First-principles data

We ran DFT (r2SCAN) on BRe3 (P6_3/mcm, no. 193) and found that its volume is 13 Å³ per atom. Experiment gives BRe3 (Cmcm) a volume of 12.21 Å³/atom (diffraction). We ran r²SCAN+U+rVV10 on gamma-Cu2O7V2 and found that its density is 4.04 g/cm³ and its energy above competing phases is 13 meV/atom. Experiment gives Cu2O7V2 (β (ziesite), C2/c) a density of 3.869 g/cm³ (calculated from X-ray cell). We ran DFT-PBEsol on BBi4FGe5O17 (P1, no. 1) and found that its energy of formation is -1.7 eV per atom. When Ac2OSn (130) (Cmcm, no. 63) is calculated with DFT (r2SCAN), the work function is 3.3 eV. We ran DFT (r2SCAN) on Zr3Ta6C8 (P-31m) (no spin) and found that its energy of formation is -0.9 eV per atom. We ran DFT-PBEsol on Pa2CuAu3 (Fmmm) and found that its net moment is 0.0 μB per atom. When As5La3O12 (R3, no. 146) is calculated with hybrid DFT (HSE06), the calculated least direct gap is 4.69 eV, the calculated band gap with spin-orbit coupling is 4.69 eV, the density is 4.88 g/cm³ and the energy above competing phases is 59 meV/atom. We ran DFT (r2SCAN) on LiBeN (Cmce) and found that its net moment is 0.0 μB per atom. We ran BEEF-vdW on LiO5Sr2Ta (Ima2, no. 46) and found that its density is 5.83 g/cm³ and its energy above competing phases is 94 meV/atom. We ran HSE06 with spin-orbit coupling on K2PdS (Cmcm, no. 63) and found that its excess of the least direct gap over the band gap by HSE06 with spin-orbit coupling is 0.00 eV and its narrowing of HSE06's band gap by spin-orbit coupling is 0.01 eV. When O5SeSn (C2/c, no. 15) is calculated with G0W0 from r²SCAN (with r²SCAN's spin-orbit coupling added), the calculated least direct gap by G0W0 with spin-orbit coupling is 4.66 eV and the calculated excess of the least direct gap over the band gap by G0W0 with spin-orbit coupling is 0.00 eV. When BiCsNaS2 (Pc, no. 7) is calculated with r²SCAN+rVV10, the density is 4.36 g/cm³, the energy above competing phases is 78 meV/atom and the cohesive energy is 3.08 eV/atom. We ran hybrid DFT (HSE06) on F7SbTe (P1, no. 1) and found that its calculated least direct gap is 5.55 eV and its calculated band gap with spin-orbit coupling is 5.14 eV. When Li7O6Ta (P-1, no. 2) is calculated with r²SCAN+rVV10, the calculated band gap is 5.0 eV. We ran hybrid DFT (HSE06) on AsO6SiTl (P312, no. 149) and found that its calculated least direct gap is 3.42 eV and its calculated band gap with spin-orbit coupling is 3.00 eV. We ran hybrid DFT (HSE06) on F6MgNi (R-3, no. 148) and found that its calculated least direct gap is 4.18 eV.